First-principles data

Formula, Symmetry, Case, Method, Remark, Theoretical band gap [eV], experiment
cubic Ge3P4, P-43m, -, MS2, -, 0.57, -
tetragonal Ba4SbTe2I, I4/mmm, -, HSE06 hybrid DFT, -, 1.23, -
orthorhombic HfNb2Ni6Ga3, Immm, -, HISS, -, 0.00, -
Ca3S2Se, P-3m1, -3.6% biaxial strain in the (10-10) plane, r2SCANh, -, 2.95, -
rhombohedral ordered ZrW0.5Mo1.5, R-3m, -, r2SCAN+rVV10+SOC, -, 0.00, -
tetragonal CsSrH2F, P4/mmm, -, r2SCAN+D3(BJ)-ATM, -, 3.16, -
orthorhombic Al2Se3, Imm2, -, PBE0, -, 3.19, "Al2Se3 (defect wurtzite, P63mc): band gap = 3.1 eV (300 K)"
orthorhombic GaAl2N3, Immm, -2.4% [010] uniaxial strain, DFT (PBEsol), -, 2.70, "GaAl2N3 (alloy, P63mc): band gap = 4.87 eV (film, optical transmittance and reflectance)"
cubic CrN, -, -, HSE06 hybrid DFT, doubtful, 0.36, -
tetragonal Ba2ScO3F, P4/nmm, at the lattice parameters of Ba2YO3F, HSE06 hybrid DFT, -, 5.27, -
tetragonal Be2SnGeP4, I-4, -, EV93, -, 1.27, -
tetragonal HfS, I41md, biaxially strained by -2% in the (001) plane, HISS, -, 0.25, -
hexagonal MoTe2, -, +1% [11-20] uniaxial strain, RS-DDH, -, 1.02, "unstrained MoTe2 (2H, P63/mmc): band gap = 0.86 eV (300 K, near-infrared transmission in diamond anvil cell)"
tetragonal HfRuCuSi2, I-4m2, biaxially strained by +0.75% in the (001) plane, optB86b-vdW, -, 0.00, -
orthorhombic Mg2ZnCu2O5, Imm2, -, DFT-LDA, -, 0.00, -
monoclinic AgCuBi2S2Te2, C2, -, HSE06 hybrid DFT, -, 0.84, -
Pt3Cu, P4/mmm, on the lattice of Au3Cu, HSE06 hybrid DFT, -, 0.00, -
tetragonal CuAg3Zn4, P4/mmm, -, HISS+SOC, -, 0.00, -
monoclinic ordered ZnSe0.75Te0.25, Cm, -, PBEsol+D3, -, 1.05, -
monoclinic K4Pd2SO5, Cm, -, DD-RSH-CAM, -, 2.77, -
NaZnP, P-6m2, -, TPSSh, -, 1.05, -
B1 ZnO, -, -, DFT-LDA, -, 0.99, "ZnO (wurtzite, P63mc): band gap = 3.4 eV (300 K)"
KAuC2, P42/mmc, -, evGW@r2SCAN, -, 4.05, -
K2NiF4-type Ba2ZrO4, -, P = 12 GPa, DFT (PBEsol), -, 2.98, -